{"formula": "LaCuAgGe₂", "sg": "I4̄m2, no. 119", "xc": "DFT (r2SCAN)", "heat of formation [eV/atom]": -0.5}
{"formula": "TaCuGe", "sg": "P6₃/mmc, no. 194", "case": "at the lattice parameters of ZrCuGe", "xc": "HISS", "density of states within about 0.2 eV of the Fermi energy [states/eV per atom]": 0.371}
{"formula": "Cu₂SnTe₃", "sg": "Imm2, no. 44", "case": "-0.8% equibiaxial strain in (001)", "xc": "PET-MAD-S 1.6 (machine-learned potential)", "softest optical mode frequency at q = 0 (negative if unstable) [cm-1]": 47.00}
{"formula": "LiAgPb2I6", "sg": "R3", "xc": "SCAN", "remark": "doubtful: it includes the strain energy of another functional's geometry", "heat of formation [eV/atom]": -0.9}
{"formula": "LiCa₃Ru₂Ga₆", "sg": "R3m, no. 160", "xc": "PET-OMat-S (machine-learned potential)", "V/N [Å^3/atom]": 19}
{"formula": "Nb₂PtAu", "sg": "P4/mmm, no. 123", "case": "at the lattice parameters of Nb₂PtNi", "xc": "HSEsol+SOC", "calculated Eg [eV]": 0.0}
{"formula": "TaW3Ni2", "sg": "Fmm2", "xc": "HISS", "remark": "without LO-TO splitting", "ω_max(Γ) [cm-1]": 372}
{"formula": "CaYAuAg", "sg": "F4̄3m, no. 216", "xc": "DFT (r2SCAN)", "V/N [Å^3/atom]": 23}
{"formula": "CuAl₄", "sg": "R3̄m, no. 166", "xc": "BEEF-vdW", "ρ0 × λ (∥ c) [10⁻¹⁶ Ω m²]": 7.995}
{"formula": "Pb₂Ge₃S₂Se₃", "sg": "R3m, no. 160", "case": "under 0.5 GPa", "xc": "DFT (PBEsol)", "remark": "without LO-TO splitting", "ω_max(Γ) [cm-1]": 234}
{"formula": "silicon monoarsenide", "sg": "I4mm, no. 107", "case": "at the lattice parameters of GeAs", "xc": "DFT-LDA", "density of states within about 0.2 eV of the Fermi energy [states/eV per atom]": 0.229, "mean Fermi velocity ⟨vF⟩ [10⁵ m/s]": 13.99, "intraband plasma frequency ωp (isotropic average) [eV]": 7.692, "ωp (basal plane) [eV]": 9.152, "Drude plasma frequency for light polarized along c [eV]": 3.157, "direction-averaged ρλ [10⁻¹⁶ Ω m²]": 11.60}
{"formula": "Al4N2PSb", "sg": "Pm", "case": "+1% uniaxial strain along [001]", "xc": "DFT (r2SCAN)", "V/N [Å^3/atom]": 16}
{"formula": "CuIn₂SnBi", "sg": "P3m1, no. 156", "xc": "PET-OMat-S (machine-learned potential)", "remark": "without LO-TO splitting", "ω_max(Γ) [cm-1]": 139}
{"formula": "NbRuAs", "sg": "F4̄3m, no. 216", "xc": "PET-OMAD-S (machine-learned potential)", "V/N [Å^3/atom]": 17}
{"formula": "InTe", "sg": "Immm", "xc": "DFT-LDA", "V/N [Å^3/atom]": 28, "lab value": "InTe (Fm-3m): volume 29.22 Å³/atom (diffraction)"}
{"formula": "CuPtAgAl", "sg": "F-43m", "xc": "hybrid DFT (HSE06)", "density of states within about 0.2 eV of the Fermi energy [states/eV per atom]": 0.259, "mean Fermi velocity ⟨vF⟩ [10⁵ m/s]": 13.07}